| formula | symmetry | system | functional | remark | result | experiment |
|---|---|---|---|---|---|---|
| cubic AcOF | F4̄3m | ion: Cu, by: interstitial, directions: 1 | r²SCAN (on a learned potential's structures, which DFT didn't relax again where its forces were small, with any size correction from that potential's own relaxations) | - | migration energy of interstitial copper 2.42 eV | - |
| WS₂ with 10^20.7 niobium dopant atoms per cubic centimetre, synthesized at 1050 °C with the anion share set to 1 | - | - | VASP (PBEsol with hybrid band edges) | - | common logarithm of the number of holes per cubic centimeter 20.70; supersaturation (μ − μ_sat) 0.224 eV | - |
| (010)-oriented orthorhombic CsNb₂S₄ surface | Pmm2 | different surface termination | r2SCAN meta-GGA | - | γ_surf 0.6 J m-2 | - |
| orthorhombic BaLa₃Ga₅Si | Amm2 | - | r2SCAN meta-GGA | - | magnetic moment 0.0 μ_B/atom | - |
| BaRe2Si2 | I4/mmm | - | r2SCAN meta-GGA | - | magnetic moment 0.0 μ_B/atom | - |
| tetragonal Tb₂CrN₂S₂ | I4/mmm | - | r2SCAN meta-GGA | 4f moments left out | largest atomic magnetic moment 1.57 μB; J_s 0.00 T; absolute value of the spin polarization at E_F 0.0 %; lowest energy among non-FM spin configurations, referenced to FM -131 meV per magnetic atom | - |
| rhombohedral Hg₃PCl₃ | R3̄m | - | r²SCAN+rVV10 | - | ionisation energy of a hydrogen-like donor 14.28 meV; donor Bohr radius 24.9 Å; ε_static (point-charge screening) 21.2 | - |
| La2ScRh3 | Immm | - | r2SCAN meta-GGA | - | crystallographic density D_x 8.17 g/cm3; energy above the convex hull of competing phases 124 meV per atom; atomization energy per atom 5.48 eV per atom; electronic DOS g(E_F) 0.50 per eV per atom | - |
| trigonal TaRhTe₂ | P3m1 | - | r2SCAN meta-GGA | - | magnetic moment 0.0 μ_B/atom | - |
| hexagonal MnRhAs | P6̄2m | - | r2SCAN meta-GGA | - | heat of formation -0.5 eV per atom | - |
| monoclinic CaHPO₄ | P2₁ | - | DFT (PBEsol) | - | crystallographic density D_x 2.85 g/cm3 | CaHPO4 (monetite, P-1): density = 2.93 g/cm³ (specific gravity of mineral) |
| Sb in Ge(001) under −1.5% strain exposed to H at Δμ_H = −0.45 eV | - | - | Our DFT code (r²SCAN) | - | surface formation energy 0.875 J m-2; clearing chemical potential -0.633 eV; distance from a phase boundary 0.18 eV; energy change upon segregation ΔE_seg -1.85 eV | - |
| AuGa | Pnma | - | DFT (PBEsol) | - | mean atomic volume 17 Å^3/atom | volume = 17.14 Å³/atom (diffraction) |
| triclinic Cr₂BrCl₄F | P1 | - | r²SCAN+rVV10 | - | E_exf per unit area 11.3 meV/Å^2; exfoliation energy without dispersion correction 1.6 meV/Å^2 | - |
| trigonal Cu₂HfI₆ | P3̄ | - | rev-vdW-DF2 | - | magnetic moment 0.0 μ_B/atom | - |
| calcite-type InBO₃ | - | - | r2SCAN meta-GGA | - | heat of formation -2.3 eV per atom | - |
| rhombohedral Rb₃SbTe₄ | R3c | Hᵢ | the study of a defect (r²SCAN+rVV10, against HSE06's band edges) | - | energy of formation of the defect with the Fermi energy at the gap centre, in the growth limit that favours it 1.24 eV | - |
| Ca in 30 nm of Ga17In19N36 | - | - | VASP (PBE+U) | - | transition level referenced to the VBM 0.4944 eV; log10 of the nonradiative SRH lifetime -6.73 s; log₁₀ IQE at 10 A/cm² 1.72 % | - |
| matlockite-type BaClF | P4/nmm | - | r2SCAN meta-GGA | - | magnetic moment 0.0 μ_B/atom | - |
| orthorhombic K₅AlO₄ | I222 | - | r2SCAN meta-GGA | - | mean atomic volume 19 Å^3/atom | - |
| ZnTe grown in a hydrogen ambient (10^−1 bar, 800 °C, anion share 1) with Li at a doping level of 10^15.2 cm⁻³ and given a post-growth anneal at 500 °C | - | - | VASP (PBEsol with hybrid band edges) | - | common logarithm of the solubility per cubic centimeter 20.68; supersaturation (μ − μ_sat) -1.21 eV | - |
| CsLaO2 | P63/mmc | - | DD-r²SCANH with spin-orbit coupling | - | calculated bandgap energy 5.3 eV | - |
| tetragonal ThCoGa₃ | I4mm | - | DFT-LDA | - | magnetic moment 0.0 μ_B/atom | - |
| (111)-oriented CaF2-type FeSi₂ surface | - | - | DFT (PBE) | - | work function φ 5.0 eV | FeSi2 (Cmce): work function = 4.7 eV (film, ultraviolet photoelectron spectroscopy) |